First-principles data

Ruddlesden-Popper strontium orthostannate (#139), (001) plane strained biaxially by +1%
functional: HSE06@PBE
calculated band gap: 4.36 eV
experiment: unstrained Sr2SnO4 (Cmce): optical gap = 4.6 eV (roughly, at an unstated temperature, by optical absorption)

BiH6KMg (#156)
functional: GW (G0W0 from PBE)
calculated smallest direct gap: 4.580 eV

Ba2BiNbO6 (#38)
functional: GGA-PBEsol
remark: doubtful
electron effective mass: 2.93 m_e

AlGaP2 (#115), uniaxial [001] strain of +1.5%, laterally clamped
functional: GGA-PBEsol
energy relative to the unstrained cell: 1.742 meV/atom
uniaxial stress, positive in tension: 1.948 GPa